Compound & Symmetry & System & Functional & Remark & Theoretical minimum direct energy gap [eV] & observed \\
\hline
Ag$_2$SnTe$_4$Zn & I$\bar{4}$ & - & GW (G₀W₀@HSE06) & - & 0.980 & - \\
InN$_3$Sc$_2$ & Immm & - & GLLB-SC & - & 3.287 & - \\
chalcopyrite BeN$_2$Si & I$\bar{4}$2d & biaxially strained by +0.75% in the (100) plane & PBEsol & - & 3.427 & - \\
ordered Ga$_{0.2}$Al$_{0.8}$Sb & Imm2 & - & HSE06 & - & 1.786 & Ga0.2Al0.8Sb (alloy, F-43m): band gap 1.49 eV (300 K, cast ingot, p-type 8.6e17 to 2.8e18 cm-3, optical) \\
As$_4$Ca$_2$SrTl$_2$ & C2/m & in the unit cell of SrCa$_2$In$_2$As$_4$ & r2SCAN & doubtful: the gap is so narrow that the bands may be crossed or inverted & 0.411 & - \\
ScInSe2 & P63/mmc & +2% biaxial strain in the (0001) plane, other dimensions held & evGW@r²SCAN & - & 2.593 & - \\
ordered Ga$_{0.8}$In$_{0.2}$As & I$\bar{4}$m2 & - & LDA & doubtful: the gap is so narrow that the bands may be crossed or inverted & 0.129 & Ga0.8In0.2As (alloy, F-43m): band gap 1.13 eV (film, 300 K, direct; epitaxial single crystal on (100) GaAs, n = 1e17-1e18 cm-3, electroreflectance) \\
α-As$_2$Se$_3$ & - & - & HSE12 & - & 2.599 & As2Se3 (phase not stated): smallest direct gap 2.0 eV (single crystal, 300 K, optical absorption) \\
Ba$_2$Ca$_2$GeO$_8$Si & Pm & - & DD-RSH-CAM & - & 7.812 & - \\
Se$_2$Si & Ibam & under 6 GPa & QSGW & - & 3.143 & - \\
AlB4N5 & I-4m2 & -0.75% biaxial strain in the (001) plane & LDA & - & 3.678 & - \\
Au$_4$Br$_3$ClSe$_4$ & P1 & - & PBEsol+SOC & - & 0.681 & - \\
CsRbH4N2 & Pm & +3% biaxial strain in the (001) plane & LAK & - & 2.323 & - \\
Ag$_2$GeHgS$_2$Te$_2$ & Fmm2 & in the unit cell of Ag$_2$HgSnS$_2$Te$_2$ & HSE06 & doubtful & 0.546 & - \\
Bi$_2$O$_5$Si & Cmc2$_1$ & uniaxial strain ∥ [100]: -3%, transverse dimensions constant & HSE06 & - & 3.894 & - \\
CuPt-ordered In$_{0.5}$Al$_{0.5}$P & R3m & (0001) in-plane biaxial strain of -3%, no out-of-plane cell relaxation & GLLB-SC & - & 2.766 & In0.5Al0.5P (alloy, F-43m): smallest direct gap 2.69 eV (film, 5 K) \\